Simulation summary

Q: What does DFT (PBEsol) give for half-Heusler lithium zinc phosphide?
A: The V/N is 15 A^3/atom.
In the lab, it shows a volume of 16.08 Å³/atom (diffraction).

Task: estimate the r2SCAN meta-GGA result for SrPbTi2O6 (space group Pmm2) (remark: doubtful: it includes the strain energy of another functional's geometry).
Answer: ΔHf -3.0 eV per atom

Q: What does PET-OMat-S (machine-learned potential) give for MgZn2-type CaCd2?
A: The elastic stiffness c44 is 13.16 GPa, the Poisson's ratio (Hill) is 0.331, the longitudinal wave speed cL in a polycrystal is 3.121 km/s, the transverse sound velocity vt of the polycrystalline aggregate is 1.567 km/s and the Debye temperature from elastic constants is 177.0 K.

Q: What does DFT (PBEsol) give for VMo3N4 (space group P2/m, no. 10) (constrained to the NbMo3N4 lattice)?
A: The N(E) within ~0.2 eV of EF is 0.560 states/eV per atom.

Q: What does DFT (PBEsol) give for Rb2K3Cl5 (space group C2/m) (-1.2% biaxial strain in the (010) plane) (remark: doubtful)?
A: The directional harmonic mean hole mass ⟨1/mh*⟩⁻¹ is 1.290 m₀.

Q: What does DFT (PBEsol) give for IrCu2Al3 (space group Cmmm) (+1.2% biaxial strain in the (001) plane)?
A: The V/N is 13 A^3/atom.

Q: What does PET-MAD-S 1.6 (machine-learned potential) give for W3GeSi5 (space group Cm, no. 8)?
A: The V/N is 14 A^3/atom.

Task: estimate the PBE+D3(BJ) result for BiSeCl (space group Pnma).
Answer: V/N 27 A^3/atom

Task: estimate the DFT (PBE) result for ordered ZnTe0.5Se0.5 (space group P-4m2, no. 115).
Answer: V/N 26 A^3/atom

Q: What does HSE03 give for a 2D sheet of ferrous iodide (remark: doubtful: this k-mesh is coarse for a metal)?
A: The work function is 5.2 eV.

Task: estimate the PET-OMat-S (machine-learned potential) result for RhAgCd2 (space group Fm-3m, no. 225).
Answer: V/N 18 A^3/atom

Task: estimate the mBJ result for beta-tin(IV) nitride (remark: doubtful).
Answer: directional harmonic mean hole mass ⟨1/mh*⟩⁻¹ 2.720 m₀

Q: What does DFT (PBE) give for monoclinic barium bismuth oxide (space group C2/m, no. 12) (-0.5% [010] uniaxial strain)?
A: The V/N is 17 A^3/atom.
Measurements on unstrained BaBiO3 (C2/m) find a volume of 16.35 Å³/atom (diffraction).

Q: What does PBE+D3(BJ) give for Li6S2ClI (space group P4/mmm, no. 123)?
A: The minimum optical phonon frequency ω_min at the Γ point (imaginary modes negative) is -117.8 cm^-1.

Task: estimate the PW91 result for lithium calcium hexafluoroaluminate (space group P312, no. 149).
Answer: V/N 12 A^3/atom
As measured, LiCaAlF6 (P-31c) has a volume of 11.63 Å³/atom (diffraction).

Task: estimate the DFT (PBE) result for a 2D sheet of ZrSn3S8.
Answer: a-axis lattice constant 3.685 Å, b-axis lattice constant 12.86 Å, average nearest-neighbor distance 2.581 Å and thickness t measured between outermost atomic centres 3.008 Å

Task: estimate the r2SCAN meta-GGA result for CaTiO3 (space group Imma) (on the lattice of SrTiO3) (remark: doubtful).
Answer: directional harmonic mean hole mass ⟨1/mh*⟩⁻¹ 1.910 m₀

Q: What does DFT-LDA give for Ti2SiGe (space group Pmma) (+4.5% biaxial strain in the (100) plane)?
A: The V/N is 17 A^3/atom.

Task: estimate the DFT (PBE) result for Ge3Sb5 (space group P4mm).
Answer: mass density 6.296 g/cc, average nearest-neighbor distance 2.774 Å, a-axis lattice constant 5.837 Å, lattice parameter c 6.399 Å and average Ge-site bond length (6 nearest neighbors) 3.015 Å

Task: estimate the r2SCAN meta-GGA result for Nb2Se5 (space group Pbam, no. 55).
Answer: ΔHf -0.6 eV per atom

Q: What does DFT (PBEsol) give for MnZnTe2 (space group P-6m2, no. 187)?
A: The V/N is 28 A^3/atom.

Q: What does PET-OMat-S (machine-learned potential) give for WTa2 (space group P-3m1)?
A: The V/N is 17 A^3/atom.

Q: What does DFT (PBEsol) give for ordered Sn0.25Si0.25Ge0.5 (space group Pmm2, no. 25)?
A: The V/N is 25 A^3/atom.

Q: What does B3LYP give for Ge2SeTe (space group R-3m) (at 1.5 GPa)?
A: The theoretical smallest direct gap is 1.033 eV.

Q: What does RPBE give for Co3NiSi4 (space group R3, no. 146) (under an applied pressure of 1.5 GPa)?
A: The N(E) within ~0.2 eV of EF is 0.389 states/eV per atom.

Task: estimate the DFT (PBEsol) result for NbWO5 (space group Pmmm, no. 47) (remark: doubtful).
Answer: average Nb-site bond length (5 nearest neighbors) 1.942 Å

Q: What does HSE06 hybrid DFT give for a 2D sheet of ordered AlSe0.5S0.5 (remark: doubtful)?
A: The electron affinity is 3.8 eV.

Task: estimate the DFT (PBEsol) result for ordered AuCl0.5Br0.5 (space group Amm2, no. 38).
Answer: N(E) within ~0.2 eV of EF 0.202 states/eV per atom and mean carrier speed at the Fermi energy 3.659 10⁵ m/s

Q: What does r2SCAN meta-GGA give for a sheet of ZrSe2?
A: The valence band maximum below the vacuum level is 6.0 eV.

Task: estimate the HSE06@PBE result for GeSi3O8 (space group C2/m).
Answer: theoretical smallest direct gap 5.760 eV

Q: What does DFT (PBEsol) give for KBiSn2O6 (space group P4/mmm, no. 123) (remark: doubtful)?
A: The V/N is 13 A^3/atom.

Q: What does DFT (PBEsol) give for Fe3Co8Pd (space group P2/m, no. 10) (-2% biaxial strain parallel to (010))?
A: The N(E) within ~0.4 eV of EF is 1.124 states/eV per atom, the near-EF spin polarization is -41.53 %, the largest on-site spin moment is 2.589 μB and the mean in-plane stress σ∥ (positive = tensile) is -5.605 GPa.